Computed values

monoclinic Na2S4O6·2H2O (space group C2); HSE06; calculated lowest direct bandgap: 4.82 eV
pyrochlore Mo2Dy2O7 (331) surface; r2SCAN; γ_surf: 1.41 J/m^2
tetragonal CdBeGe2P4 (110) surface (space group I-4); r2SCAN; γ_surf: 0.85 J/m^2
ilmenite SnMgO3; AFQMC on cohesion (against r²SCAN); AFQMC correction to the cohesive energy: 0.00 eV/atom
monoclinic Ti4CoS8 (space group C2/m); r2SCAN; average volume per atom: 17.7 Å3/atom
orthorhombic Mo2V3B6 (111) surface (space group Cmmm); r2SCAN; γ_surf: 3.00 J/m^2
AsP (space group R3m); HSE06; calculated lowest direct bandgap: 2.50 eV [experimental value: P0.5As0.5 (alloy, Cmce): band gap 0.26 eV (absorption edge from polarised infrared reflection)]
tetragonal InReZr2 (space group P4/mmm); r2SCAN; formation energy per atom: -0.39 eV/atom
rhombohedral Fe8TiZr3 (01-15) surface (space group R3m); r2SCAN; γ_surf: 2.54 J/m^2
orthorhombic FeNa2CsO3 (space group Cmcm); r²SCAN+U; net magnetisation per magnetic atom with non-collinear spins allowed: 0.00 μB
ZrTiCu (space group I4mm); r2SCAN; average volume per atom: 17.2 Å3/atom
monoclinic Bi2Ba2O5 (space group P2_1/c); derived from G0W0 from HSE06; one-shot GW bandgap correction ΔEg on top of HSE06: 0.66 eV
rhombohedral As2Te2S (space group R-3m); diffusion Monte Carlo on cohesion (with LDA's fixed nodes); DMC atomization energy per atom: 2.67 eV/atom
cubic MgNaF3 (space group Pm-3m); HSE06; calculated energy gap: 8.41 eV
monoclinic NbInO4 (space group P2/c); HSE06; formation energy per atom: -2.33 eV/atom
rhombohedral ScBi3O6 (space group R-3); HSE06; calculated energy gap: 2.99 eV